| crystal | symmetry | case | theory | remark | result | expt. |
|---|---|---|---|---|---|---|
| BaYZn2Ge2 | P-3m1 | - | DFT (r2SCAN) | - | calculated Eg 0.00 eV | - |
| Fe17O18 | P-1 | - | r²SCAN+U | - | calculated optical absorption edge minus bandgap 0.01 eV; double refraction for 589 nm light 0.121; index of refraction n for 589 nm light 2.38 | - |
| La2BC | C2/m | - | Meep, on r²SCAN | - | dense-line contrast of the mask 95.6 %; mask ΔBF between two pitches 9.0 nm | - |
| TiMo3N4 | Pm-3m | - | r²SCAN, for the best-conducting or the mean polarisation | above a zero of ε1 at 3.80 eV that is too damped to count | lowest plasmon energy for the electric field along the most conductive direction or averaged over directions 12.51 eV | - |
| NbCoB2 | Pnma | (210) surface | DFT (r2SCAN) | - | electron work function 4.59 eV | - |
| spinel cadmium thioaluminate | - | (110) slab | DFT (r2SCAN) | may be polar | γ_surf 0.66 J m-2 | - |
| Zn4OSe3 | P-43m | temperature: 300, carriers: holes, doping: 19 | DFT (r2SCAN) | - | calculated electronic band gap Eg with SOC included 0.68 eV | - |
| spinel cadmium ferrite | Fd-3m | - | r²SCAN+U | - | calculated lowest direct bandgap 2.44 eV; calculated electronic band gap Eg with SOC included 2.39 eV | band gap = 2.3 eV (n-type); CdFe2O4 (alloy, Fd-3m): smallest direct gap = 2.1 eV (film, 130 nm, optical absorption) |